First-principles data

Y3Rh2Ni2Ge4 [Immm] / GGA-PBE / largest spin moment on one atom: 0.000 μB
nickel tungsten oxide [P2/c, monoclinic], uniaxial ε_[001] = +1.5%, ε⊥ = 0 / PBEsol+U / largest spin moment on one atom: 1.794 μB [experiment: NiWO4 (P2/c): ordered moment 2.25 μB (for Ni, by neutron diffraction, on a single crystal)]
MnS [Cmc21] / TASK / largest spin moment on one atom: 4.268 μB [experiment: MnS (α, Fm-3m): ordered moment 5 μB (for Mn, low temperature, neutron diffraction)]
lanthanum vanadium trioxide [Pm-3m, cubic], using the NdVO3 cell parameters / HSE (remark: doubtful) / largest spin moment on one atom: 1.767 μB [experiment: unstrained LaVO3 (phase not stated): ordered moment 1.3 μB (for V, C-type antiferromagnetic phase, approximate)]
Mo4AlS8 [F-43m, cubic], +0.75% isotropic strain within the (001) plane / GGA-PBEsol / largest spin moment on one atom: 0.106 μB / energy relative to the unstrained cell: 0.854 meV/atom / mean in-plane stress, positive in tension: 1.190 GPa
rhombohedral bismuth iron oxide, +1% isotropic strain within the (0001) plane / DFT-LDA / largest spin moment on one atom: 3.868 μB [experiment: unstrained BiFeO3 (perovskite, R3c): ordered moment 3.7 μB (for Fe, neutron diffraction)]
lacunar spinel Mo4GaSe8, -1.6% isotropic strain within the (001) plane / DFT-LDA (remark: doubtful: the smearing may have much effect on the result) / largest spin moment on one atom: 0.000 μB
stannite Cu2MnSnS4 [I-42m], +1.5% biaxial strain in the (001) plane, other dimensions held / HSEsol / largest spin moment on one atom: 4.203 μB [experiment: unstrained Cu2MnSnS4 (I-42m): ordered moment 4.28 μB (single crystal, for Mn, 2 K, single-crystal neutron diffraction)]
LaCo5P3 [Cmcm, orthorhombic] / GGA-PBE / largest spin moment on one atom: 0.000 μB
VFeBC [Pnma, orthorhombic] / GGA-PBE / largest spin moment on one atom: 0.000 μB
NaSrV2O6 [P4/mmm] / r²SCAN / largest spin moment on one atom: 0.560 μB
Li2Fe2B2O7 [P-31c, trigonal] / r²SCAN / largest spin moment on one atom: 3.980 μB
K2CoPdF6 [P4/mmm, tetragonal], using the K2CoNiF6 cell parameters / GGA-PBEsol / largest spin moment on one atom: 2.364 μB
MgMn2O4 [Cmc21] / WC / largest spin moment on one atom: 3.374 μB
RbFeTe2 [C2/c, monoclinic], -1.5% isotropic strain within the (100) plane / r²SCAN / largest spin moment on one atom: 3.296 μB
WVSe2Te2 [P-6m2], spins ferromagnetic / LDA+U / largest spin moment on one atom: 1.373 μB